Simulation summary

[DFT-r2SCAN] Cl2HgS2Sb2 (C2/m, #12) (remark: without LO-TO splitting): highest optical phonon frequency at Γ = 310 cm⁻¹
[OFR2] CoCuPt2 (Pmmm, #47): net magnetization = 0.6 μB/atom
[r2SCAN+SOC] ordered Mg0.25Cd0.5Zn0.25Te (R3m, #160): hole eff. mass (directional harmonic avg.) = 0.222 m0
[HISS] Y2Fe2CSi2 (C2/m), at 1.5 GPa: calculated energy gap = 0.0 eV; vs expt.: Y2Fe2CSi2 (C2/m) at ambient pressure: band gap 0 eV (a metal, no gap)
[MACE-MPA-0 (machine-learned potential)] CeCl6CsLi2 (R-3, #148): bulk modulus K = 12 GPa
[SevenNet-l3i5 (machine-learned potential)] Au2SrZn (R-3m, #166): lowest optical phonon frequency at Γ (imaginary shown as negative) = 36.09 cm⁻¹
[DFT-PBEsol] ordered Ta0.5Nb0.5Mo (P4/mmm, #123): average volume per atom = 16 Å³ per atom
[MACE-MPA-0 (machine-learned potential)] perovskite GeMgO3 (Pnma, #62): ΔEf = -2.2 eV atom⁻¹; vs expt.: GeMgO3 (phase not stated): formation enthalpy -1208.3 kJ/mol (298 K)
[PET-OMat-S (machine-learned potential)] HfNb2Pt (P4_2/mmc, #131): GH = 71.11 GPa, isotropic Young's modulus in the Voigt–Reuss–Hill (VRH) scheme = 188.0 GPa, elastic constant C11 = 311.8 GPa, elastic constant C12 = 130.8 GPa, elastic constant C13 = 95.46 GPa, elastic constant C33 = 318.1 GPa
[DFT-r2SCAN] K2O3S (P-3m1, #164): ΔEf = -1.9 eV atom⁻¹; vs expt.: formation enthalpy -266.9 kcal/mol, or -1.929 eV/atom (298 K)
[DFT-PBEsol] 3C-AlN, +1.5% uniaxial deformation along [111]: lowest optical phonon frequency at Γ (imaginary shown as negative) = 633.4 cm⁻¹, isotropic average of the lattice thermal conductivity tensor at 300 K = 263.8 W/m-K, κph(300 K) perpendicular to the c axis = 267.0 W/m-K, lattice contribution to the c-axis thermal conductivity at 300 K = 257.3 W/m-K, average κL at 300 K (isotopically pure) = 264.2 W/m-K; vs expt.: unstrained AlN (P63mc): thermal conductivity 170 W/(m K) (manufacturer's data); unstrained AlN (hexagonal, P63mc): thermal conductivity 285 W/(m K); unstrained AlN (wurtzite, P63mc): thermal conductivity 2.85 W/(cm K) (300 K, highest measured value)
[DFT-r2SCAN] Pd2Si (I4/mmm, #139): shear sound speed (polycrystalline) = 2.369 km/s, ΘD (elastic) = 329.2 K; vs expt.: Pd2Si (P-62m): Debye temperature 337 K (calorimetric, low-temperature specific heat)
[PET-MAD-S 1.6 (machine-learned potential)] Br5Na3Tl2 (C2/m, #12): GH = 8.78 GPa, isotropic Young's modulus in the Voigt–Reuss–Hill (VRH) scheme = 22.88 GPa, Poisson's ratio (Voigt–Reuss–Hill average) = 0.303, longitudinal wave velocity of the polycrystalline aggregate = 2.582 km/s, shear sound speed (polycrystalline) = 1.373 km/s, ΘD (elastic) = 145.0 K
[DFT-r2SCAN] BiCa3Cd6Sb2 (C2/m, #12) (remark: doubtful): D(E) averaged from about 0.4 eV below to about 0.4 eV above EF = 0.326 states/eV per atom
[vdW-DF3-opt1] Ga3N2P (P31m) (remark: doubtful: it includes the strain energy of another functional's geometry): ΔEf = -0.4 eV atom⁻¹
[DFT-r2SCAN] AgAsBiLiO6 (R3, #146): ΔEf = -1.1 eV atom⁻¹
[PET-OMat-S (machine-learned potential)] AsBiLa3Sb (C2/c, #15): average volume per atom = 34 Å³ per atom
[DFT-PBEsol] ordered AgGa0.5Al0.5O2 (I-4, #82) (remark: doubtful: the cell is unstable against strain in DFT): elastic constant C11 = 138.1 GPa, elastic constant C12 = 137.6 GPa, elastic constant C13 = 107.5 GPa, elastic constant C33 = 126.7 GPa, elastic constant C44 = -8.00 GPa
[rVV10] NbSeS (Pm): D(E) averaged from about 0.4 eV below to about 0.4 eV above EF = 0.748 states/eV per atom, highest Γ-point phonon frequency of the simulation cell = 333.5 cm⁻¹
[DFT-PBEsol] OP2SSe (P1, #1), using the As2OSeS cell parameters (remark: without LO-TO splitting): highest optical phonon frequency at Γ = 846 cm⁻¹
[DFT-PBEsol] CoFe2Ge (P4/mmm, #123): elastic constant C33 = 314.9 GPa, elastic constant C44 = 79.91 GPa, maximum site-projected spin moment = 2.240 Bohr magnetons
[BEEF-vdW] AuF6Rb (R-3, #148): lowest optical phonon frequency at Γ (imaginary shown as negative) = 65.88 cm⁻¹
[PBEsol+SOC] CuFePd2 (P4/mmm, #123), +0.75% uniaxial deformation along [001]: net magnetization = 0.9 μB/atom
[DFT-PBEsol] ordered In0.25Al0.75P0.5Sb0.25As0.25 (Amm2, #38), external pressure of 4.5 GPa: lowest optical phonon frequency at Γ (imaginary shown as negative) = -27.62 cm⁻¹
[r2SCAN+rVV10] PtSSe5Sn2 (P3m1, #156), external pressure of 2 GPa (remark: without LO-TO splitting): highest optical phonon frequency at Γ = 313 cm⁻¹
[DFT-PBEsol] Ag2BeS4Ti (I-42m, #121): ΘD (elastic) = 229.5 K
[HSE06+D3(BJ)] 4H-S2Sn, external pressure of 2 GPa: calculated energy gap = 1.9 eV; vs expt.: S2Sn (4-layer polytype, P63mc) at ambient pressure: band gap 2.22 eV (optical absorption)
[DFT-r2SCAN] AgBr8CuGa2 (C2, #5), external pressure of 1.5 GPa: longest Ag bond length in the first coordination shell = 2.658 angstrom, relative volume change = -10.69 %
[DFT-r2SCAN] Mg3N2 (R-3c): lattice parameter along the a axis = 5.386 angstrom, unit cell dimension c = 14.28 angstrom, crystal density = 2.804 g/cc, mean nearest-neighbor separation = 2.089 angstrom; vs expt.: Mg3N2 (Mn2O3 type, Ia-3): density 2.712 g/cm³
[PET-MAD-S 1.6 (machine-learned potential)] TaWGeSi3 (P4mm), +1.6% biaxial strain in the (100) plane, other dimensions held: lowest optical phonon frequency at Γ (imaginary shown as negative) = 123.4 cm⁻¹
[DFT-HSE06] Zn2Hg2Se3Te (P3m1), on the lattice of Cd2Hg2Se3Te: calculated energy gap = 0.4 eV
[PET-OMat-S (machine-learned potential)] monoclinic Ga2S3 (Cc, #9), uniaxially strained by -1.5% along [010], zero transverse strain (remark: without LO-TO splitting): highest optical phonon frequency at Γ = 388 cm⁻¹; vs expt.: unstrained Ga2S3 (Cc): highest zone-centre phonon 411 cm⁻¹ (powder, infrared spectroscopy)